Computed values

| Compound | Space group | System | Theory | Mean atomic volume [A^3/atom] | lab value |
|---|---|---|---|---|---|
| PdZrS2 | P3m1 | - | DFT (r2SCAN) | 19 | - |
| TaVNi2B6 | Amm2 | - | DFT (r2SCAN) | 9 | - |
| MgS2O7 | P21 | - | DFT (r2SCAN) | 13 | - |
| Li3Be2Al2F13 | P312 | - | DFT (r2SCAN) | 11 | - |
| YFeI | P-3m1 | - | DFT (r2SCAN) | 27 | - |
| RbScHf2O6 | P3m1 | - | r2SCAN+rVV10 | 13 | - |
| CoO(OH) | Pmn21 | non-spin-polarized | r2SCAN+U | 7 | CoO(OH) (P63/mmc): volume = 7.77 Å³/atom (diffraction) |
| AsBr3Cl2 | P63/mmc | - | r2SCAN+D4 | 32 | - |
| Hg9O6Br2 | P-1 | - | r2SCAN+D4 | 20 | - |
| AuIn5Bi | I4mm | - | DFT (r2SCAN) | 27 | - |
| LiScTiO4 | Cm | - | r2SCANh | 11 | - |
| BeO | F-43m | - | r2SCANh | 7 | BeO (P63mc): volume = 6.90 Å³/atom (diffraction) |